Calculated properties

monoclinic Lu$_2$ZrO$_3$F$_4$ in C2, no. 5 by HSE06 => calculated band gap 6.7 eV
FeSI in I212121 by r²SCAN+rVV10 => largest atomic moment 3.32 μB, magnetisation 0.00 T, lead of parallel spins over the best other order -523 meV per magnetic atom
Y3C2 in P-3m1 by r2SCAN => density 4.54 g/cm³, energy above competing phases 10 meV/atom, cohesive energy 5.94 eV/atom, states at Fermi level 0.32 per eV per atom
Na4FeI6F in F-43m by r²SCAN+U => net magnetic moment 0.0 μB/atom
cubic K$_2$Pb$_2$S$_3$ in I2$_1$3, no. 199 by HSE06 => calculated least direct gap 2.32 eV
tetragonal RbNaTe in P4/nmm, no. 129 by PBE => calculated least direct gap 1.92 eV
cubic V$_6$NiSb in Pm$\bar{3}$, no. 200 by r2SCAN => net magnetic moment 0.5 μB/atom
tetragonal LiMnO$_2$ in I4$_1$/amd, no. 141 by r²SCAN+U => largest atomic moment 3.45 μB, magnetisation 0.00 T, size of the spin polarisation at Fermi level 0.0 %, lead of parallel spins over the best other order -10.4 meV per magnetic atom; vs observed: LiMnO2 (Pmmn): ordered moment 3.69 μB (for Mn, 11 K, neutron powder diffraction)
CsGaH4 in Pnma by r2SCAN => density 2.96 g/cm³, energy above competing phases -35 meV/atom, cohesive energy 2.42 eV/atom
hexagonal CoNiSn in P6$_3$/mmc, no. 194 by r²SCAN+rVV10 => net magnetic moment 0.0 μB/atom
monoclinic CsRbSn$_2$I$_6$ in Pm, no. 6 by HSEsol => calculated least direct gap 2.68 eV, density 4.52 g/cm³, energy above competing phases 26 meV/atom; vs observed: Cs0.5Rb0.5SnI3 (alloy, Pnma): band gap 1.5 eV (film, photoluminescence peak)
orthorhombic YBO$_3$ in Pnma, no. 62 by HSE06 => calculated least direct gap 6.54 eV